Simulation summary

r2SCAN run on Ni2PdPt6 [P-31m] finished: bulk modulus B = 238 GPa
r2SCAN run on Hf2TlN3 [P21/m, monoclinic] finished: theoretical band gap = 1.7 eV
r²SCAN+rVV10 run on CaCs4H4S [I4/m, tetragonal] finished: E_form = -0.7 eV/atom
r2SCAN run on TlGa5(OH)6F12 [P-1] finished: theoretical band gap = 2.8 eV
r2SCAN run on Fe4Ir3Al [P21/m] finished: rigidity modulus = 117 GPa, tensile modulus = 300 GPa
r²SCAN+rVV10 run on CaCs2P2S6 [P21/c, monoclinic] finished: E_form = -1.2 eV/atom
r2SCAN run on CuZn32Te32 [R3m] finished: theoretical band gap = 0.0 eV
r2SCAN run on Mo6YbS8 [R-3, rhombohedral] (remark: the magnetic order is undecided) finished: site magnetic moment (max.) = 0.36 μB, J_s = 0.02 T, modulus of the electron spin polarization P(E_F) = 42 %, energy change from FM to the most stable non-FM ordering = 1 meV per magnetic atom; vs observed: ordered moment 1.7 μB (Chevrel phase, for Yb, on Yb3+ ions only, about half of the Yb, Mössbauer spectroscopy)
HSE06 run on K4Rb2SeS2 [P-3m1, trigonal] finished: cell volume per atom = 37 Å^3/atom
r²SCAN+rVV10 run on vanadium disulfide [P-62c, hexagonal] finished: site magnetic moment (max.) = 0.93 μB, J_s = 0.00 T, energy change from FM to the most stable non-FM ordering = -2 meV per magnetic atom
r2SCAN run on Bi3NiBa5 [P63/mcm, hexagonal] (remark: the magnetic order is undecided) finished: site magnetic moment (max.) = 0.92 μB, J_s = 0.03 T, modulus of the electron spin polarization P(E_F) = 76 %, energy change from FM to the most stable non-FM ordering = 0.6 meV per magnetic atom
r²SCAN+rVV10 run on Ge3SeS2 [C2/m, monoclinic] finished: crystal density = 4.50 g cm⁻³, E_hull (compound itself excluded from the hull) = 22 meV/atom, crystal binding energy relative to isolated atoms = 3.76 eV/atom
r2SCAN run on Cu8PbCa7O16 [P4/mmm, tetragonal], (001)-oriented surface finished: specific surface energy = 1.1 J/m^2
r2SCAN run on Ag2GeS3 [Cmc21] finished: rigidity modulus = 14 GPa, tensile modulus = 40 GPa
r²SCAN+rVV10 run on Ta4CsSi8N16 [P-6m2, hexagonal] finished: crystal density = 5.68 g cm⁻³, E_hull (compound itself excluded from the hull) = 53 meV/atom, crystal binding energy relative to isolated atoms = 6.43 eV/atom
the RPA on formation and cohesion (on r²SCAN's orbitals) run on Al3ReLu2 [P63/mmc, hexagonal] finished: RPA formation energy = -0.47 eV/atom, E_coh (RPA) = 4.74 eV/atom
r2SCAN run on RbK2NaMg6Sn2O12 [C2/m] finished: E_form = -2.4 eV/atom
r²SCAN+U run on TiNi7Y7LiF40 [P1, triclinic] finished: crystal density = 3.93 g cm⁻³, E_hull (compound itself excluded from the hull) = 89 meV/atom
r²SCAN+rVV10 run on LiZn2AlO4 [Pmn21] finished: magnetic moment per atom = 0.0 μB per atom
r2SCAN run on V3Al2O8 [P43212, tetragonal] finished: rigidity modulus = 76 GPa, tensile modulus = 200 GPa
r2SCAN run on Pd18P23S13 [P1, triclinic] finished: bulk modulus B = 66 GPa
optB86b-vdW run on HfNH [Pnma, orthorhombic] finished: cell volume per atom = 10 Å^3/atom
r2SCAN run on HPC-bismuth oxide finished: cell volume per atom = 15 Å^3/atom; vs observed: Bi2O3 (P-421c): volume 16.91 Å³/atom (diffraction)
r2SCAN run on LiSrBiMoO6 [Pna21] finished: E_form = -2.3 eV/atom
r2SCAN run on AlGa2Ti3 [P4/mmm, tetragonal] finished: rigidity modulus = 81 GPa, tensile modulus = 200 GPa
r2SCAN run on Rh2Er3Ge2Si [Cmcm, orthorhombic] finished: E_form = -1.0 eV/atom
HSE06 run on RhRbS2 [R-3m, rhombohedral] finished: theoretical band gap = 2.2 eV
r²SCAN+U+rVV10 run on copper(II) chromate [P-1, triclinic] finished: crystal density = 3.80 g cm⁻³, E_hull (compound itself excluded from the hull) = 26 meV/atom
r2SCAN run on SnBeZnSiN4 [I-4, tetragonal] finished: crystal density = 5.42 g cm⁻³, E_hull (compound itself excluded from the hull) = 48 meV/atom, crystal binding energy relative to isolated atoms = 4.72 eV/atom
r2SCAN run on Ga3In7Ag2S16 [R3m, rhombohedral] finished: theoretical band gap = 0.1 eV
r2SCAN run on Co2MnNb [Imm2, orthorhombic], (011)-oriented surface finished: specific surface energy = 2.6 J/m^2
evGW0 from r²SCAN run on Rh2SrO4 [Pnma, orthorhombic] finished: minimum direct band gap (evGW0) = 2.21 eV